Simulation summary

Compound; Symmetry; System; lab value; Functional; Remark; Result
Mn2AlGa; P4/mmm; -; -; GGA-PBEsol; -; "ρ 6.949 g/cm^3; mean NN distance 2.523 Å; a-axis length 4.191 Å; c-axis lattice parameter 2.811 Å; mean distance d_avg of the 8 nearest atoms from the Ga site 2.523 Å"
HfNb4; C2/m; on the lattice of TiNb4; -; r2SCAN+SOC; -; average DOS within approximately ±0.2 eV of the Fermi level 1.246 states/eV per atom
SrTiPb2O6; F-43m; -; -; EV93; doubtful; harmonic mean of the directional hole effective masses 1.448 m₀
rhombohedral In2Ga2SeTe3; R3m; -; -; N12; -; average DOS within approximately ±0.2 eV of the Fermi level 0.361 states/eV per atom
trigonal CsGeO6Br; P312; -; -; AM05; -; lowest q = 0 optical phonon frequency ν_opt (minus sign if imaginary) 54.37 cm⁻¹
monoclinic W4SeTe7; Pm; -; -; LDA; doubtful; harmonic mean of the directional hole effective masses 1.428 m₀
rhombohedral AgLuS2; R-3m; -; -; GGA-PBEsol; -; electron effective mass 0.57 m₀
tetragonal Fe7Ir; P4/mmm; -; -; HSE; -; magnetization M 2.70 μB/atom
tetragonal NpCu4Al8; I4/mmm; +4.5% biaxial strain parallel to (001), zero out-of-plane strain; -; GGA-PBEsol; -; "mean NN distance 2.676 Å; distance from neptunium to the closest atom in its first coordination shell 3.160 Å; longest Np bond length in the first coordination shell 3.467 Å"
tetragonal SbVO4; I4_1/a; -; -; HSE; -; "calculated Eg^dir 2.222 eV; median of the energy distribution of optical transitions 5.314 eV"
rhombohedral In4AlPSb4; R3m; -; -; PET-OMAD-S (machine-learned potential); -; enthalpy of formation -0.09 eV/atom
orthorhombic Fe3Co3Ni; Fmm2; -; -; GGA-PBEsol; -; volume 10.8 Å³/atom
triclinic BaAg2SnTeS2Se; P1; -; -; r²SCAN; -; volume 28.5 Å³/atom
orthorhombic B4PAsSb2; Amm2; -; -; GGA-PBEsol; -; calculated Eg 0.59 eV
monoclinic Ti4GeSSe9; Cm; -; -; r2SCAN+D3(BJ); -; average DOS within approximately ±0.4 eV of the Fermi level 0.258 states/eV per atom
trigonal TiZr3S4Se4; P3m1; -; -; rVV10; -; "single-crystal elastic constant C33 35.56 GPa; single-crystal elastic constant C44 4.16 GPa; νH 0.332"
monoclinic Sn2Cu5S7; C2; (100) in-plane biaxial strain of +2.4%; unstrained Sn2Cu5S7 (C2): volume 19.59 Å³/atom (293 K, diffraction); CHGNet 0.3.0 (machine-learned potential); -; volume 20.0 Å³/atom
tetragonal IrRh2Pt12; I4/m; under an applied pressure of 10 GPa; -; r²SCAN; -; average DOS within approximately ±0.4 eV of the Fermi level 1.428 states/eV per atom
hexagonal Pd3Co; P6_3/mmc; (0001) in-plane biaxial strain of +1.5%; unstrained Pd3Co (alloy, Fm-3m): ordered moment 2 μB (for Co, neutron diffuse scattering); mBEEF; -; "average DOS within approximately ±0.2 eV of the Fermi level 1.132 states/eV per atom; DOS spin polarization near EF -78.06 %; largest atomic spin magnetic moment 2.277 μ_B"
Rb3ScF6; Fm-3m; -; -; GGA-PBEsol; -; "strong-absorption onset (α = 10 μm⁻¹) 7.429 eV; R(589 nm) 4.013 %; 589 nm refractive index 1.501; imaginary part of the refractive index at 589 nm 0.000; 193 nm refractive index 1.739; imaginary part of the refractive index at 193 nm 0.034"
rhombohedral Al4C3; R-3m; +2.4% shear strain between [1-100] and [11-20]; -; PET-OMAD-S (machine-learned potential); -; "strain-induced change in total energy 1.841 meV per atom; τ_shear 2.155 GPa"
rhombohedral InAl4P4As; R3m; -; -; PET-OMat-S (machine-learned potential); -; "single-crystal elastic constant C44 36.35 GPa; νH 0.265; HV (empirical estimate) 6.221 GPa; longitudinal wave speed cL in a polycrystal 6.422 km s⁻¹; transverse sound velocity vt of the polycrystalline aggregate 3.632 km s⁻¹; Debye temperature from elastic constants 426.5 K"
triclinic Rb2Sb2OSe3; P1; -; -; r²SCAN; -; Debye temperature from elastic constants 122.2 K
monoclinic SiGeO4; P2_1; -; -; HSE; -; calculated Eg 5.89 eV
RaMoF6; R-3m; +1% biaxial strain in the (11-20) plane; -; HSE; -; magnetization M 0.25 μB/atom
hexagonal SrIn; P6_3/mmc; -; -; r2SCAN+D3(BJ)-ATM; -; enthalpy of formation -0.38 eV/atom
monoclinic HfZr3S3Se5; Cm; -; -; PET-OMat-S+D3(BJ) (machine-learned potential); -; lowest q = 0 optical phonon frequency ν_opt (minus sign if imaginary) 30.21 cm⁻¹
rhombohedral Nb2Co3Ir; R-3m; -; -; GGA-PBEsol; -; volume 13.1 Å³/atom
orthorhombic Pt5PdCo6; Immm; (001) in-plane biaxial strain of +1.6%; -; r²SCAN; -; volume 13.4 Å³/atom
C8H6Br4; P-1; -; volume 14.70 Å³/atom (100 K, diffraction); rVV10; -; volume 14.3 Å³/atom
CoGeOS; P4/nmm; -; -; rev-vdW-DF2; -; average DOS within approximately ±0.2 eV of the Fermi level 0.486 states/eV per atom
orthorhombic HfTiO4; P2_12_12_1; -; HfTiO4 (orthorhombic, Pbcn): optical gap 3.42 eV (film, annealed, indirect allowed transition, XPS Hf:Ti 0.38:0.62, optical absorption); HSE; -; calculated Eg 4.24 eV